Crystal & Symmetry & System & Method & Remark & Result & observed \\
\hline
NiAs-type CrSb & - & - & DFT (PBEsol) & - & near-Fermi-level density of states (DOS, window half-width ≈ 0.4 eV) 0.600 states/eV per atom; spin polarization ratio near the Fermi energy 27.30 %; largest local spin magnetic moment μ$_{spin}$ 2.631 μ_B & ordered moment = 2.7 μB (for Cr, 298 K, neutron diffraction) \\
HfTi3O8 & P2 & +1.5% biaxial strain in the (001) plane & DFT (PBE) & - & computed bandgap energy 2.6 eV & - \\
L12 FePd3 & Pm-3m & - & DFT (r2SCAN) & - & near-Fermi-level density of states (DOS, window half-width ≈ 0.2 eV) 0.612 states/eV per atom; average Fermi velocity 3.897 10⁵ m/s; spin polarization ratio near the Fermi energy -48.36 %; largest local spin magnetic moment μ$_{spin}$ 3.504 μ_B & ordered moment = 2.7 μB (Cu3Au type, for Fe) \\
WTeO$_{3}$Se$_{3}$ & Cmm2, no. 35 & - & PET-OMAD-S (machine-learned potential) & without LO-TO splitting & ω$_{max}$(Γ) 965 cm^-1 & - \\
ordered IrGe$_{0.5}$Si$_{0.5}$ & P2$_{1}$/m, no. 11 & - & MACE-MPA-0 (machine-learned potential) & - & lowest Γ-point phonon frequency excluding acoustic modes (imaginary reported as negative) 72.35 cm^-1 & - \\
PbHg$_{4}$S$_{5}$ & Imm2, no. 44 & - & DFT (PBE) & - & formation energy from the elements -0.2 eV atom⁻¹ & - \\
zinc-blende GaAs & F-43m & +4.5% uniaxial strain along [110], other dimensions held & MACE-MPA-0 (machine-learned potential) & - & lowest Γ-point phonon frequency excluding acoustic modes (imaginary reported as negative) 227.2 cm^-1 & - \\
FeB-type TiSi & - & +1.2% isotropic strain within the (001) plane & DFT (PBEsol) & - & strain-induced change in total energy 3.972 meV per atom; average in-plane stress (tensile positive) 3.833 GPa & - \\
Al$_{2}$BAs$_{3}$ & P3m1, no. 156 & cell parameters taken from Ga$_{2}$BAs$_{3}$ & DFT (PBE) & - & shear modulus (VRH average) 46.57 GPa; Hill Young's modulus E$_{H}$ 116.1 GPa; c$_{11}$ 134.0 GPa; c$_{12}$ 41.26 GPa; c$_{13}$ 39.81 GPa & - \\
NbSe$_{2}$ & - & 2D sheet & GFN1-xTB (tight binding) & without LO-TO splitting & ω$_{max}$(Γ) 267 cm^-1 & - \\
Hf$_{3}$GeO$_{8}$ & Cmmm, no. 65 & pressure: 12 GPa & DFT (PBEsol) & doubtful & hole effective mass m$_{h}$* harmonically averaged over directions 0.824 m0 & - \\
Mo2N & I41/amd & - & PET-OMAD-S (machine-learned potential) & - & V/N 12 Å^3/atom & volume = 11.76 Å³/atom (diffraction) \\
rutile GeO$_{2}$ & - & +2% [100] uniaxial strain, lateral dimensions fixed & DFT (PBEsol) & - & mean nearest-neighbour distance 1.890 Å; d$_{min}$(O–first shell) 1.890 Å; d$_{max}$ from O to its first coordination shell 1.942 Å & - \\
FePt$_{2}$Ni & P4/mmm, no. 123 & +3% isotropic strain within the (110) plane & EAM (force field) & - & V/N 13 Å^3/atom & - \\
NiCu$_{4}$ & C2/m, no. 12 & +1.5% isotropic strain within the (001) plane & EAM (force field) & - & V/N 12 Å^3/atom & - \\
Sr2HfSnO6 & I4/m & - & SevenNet-0 (machine-learned potential) & without LO-TO splitting & ω$_{max}$(Γ) 751 cm^-1 & - \\
Ti2VS2Se4 & P3m1 & -0.75% uniaxial strain along [1-100] & PBE+D3(BJ) & - & mean transverse strain ε$_{trans}$ 0.168 % & - \\
HfGeO4 & I41/a & -1.5% uniaxial strain along [100] & RPBE & doubtful & m$_{e}$* 0.71 m0 & - \\
CdGe$_{2}$SiTe$_{5}$ & P3m1, no. 156 & -1.6% isotropic strain within the (0001) plane & DFT (LDA) & - & near-Fermi-level density of states (DOS, window half-width ≈ 0.2 eV) 0.561 states/eV per atom; average in-plane stress (tensile positive) -0.488 GPa & - \\
ZrRuN$_{2}$ & R-3m, no. 166 & - & GW (G0W0 from PBE) & - & computed bandgap energy 1.0 eV & - \\
SSb$_{2}$SeTe & - & sheet, strained +1.5% along both in-plane axes & DFT (PBE) & without LO-TO splitting & ω$_{max}$(Γ) 225 cm^-1 & - \\
CdSn$_{3}$O$_{4}$ & P3m1, no. 156 & - & MACE-MPA-0 (machine-learned potential) & - & formation energy from the elements -1.2 eV atom⁻¹ & - \\
cubic Sr$_{2}$Si & - & - & DFT (r2SCAN) & - & ρ 3.039 g cm⁻³; mean nearest-neighbour distance 3.304 Å; a 7.631 Å; mean bond length between the Sr site and its 4 nearest neighbours 3.304 Å & - \\
W$_{3}$MoS$_{7}$Se & P3m1, no. 156 & +2% isotropic strain within the (0001) plane & HSE06@PBE & - & computed bandgap energy 0.7 eV & - \\